DFT results

B2 PtHf [Pm-3m]
functional: DFT-PBEsol
atomic volume: 17.9 Å³/atom
measured: volume 16.85 Å³/atom (diffraction)

trigonal Ta2NbMoP4 [P3m1, #156]
functional: PET-OMAD-S (machine-learned potential)
atomic volume: 15.1 Å³/atom

In2GaP2Sb [P3m1]
functional: DFT-PBEsol
enthalpy of formation: -0.14 eV/atom

Al2Ir [P4/mmm]
functional: DFT (r2SCAN)
crystallographic density D_x: 8.052 g/cm3
mean nearest-neighbour distance: 2.548 Å
cell parameter a: 4.259 Å
c-axis lattice parameter: 2.799 Å
mean distance between the iridium site and the 8 closest atoms: 2.548 Å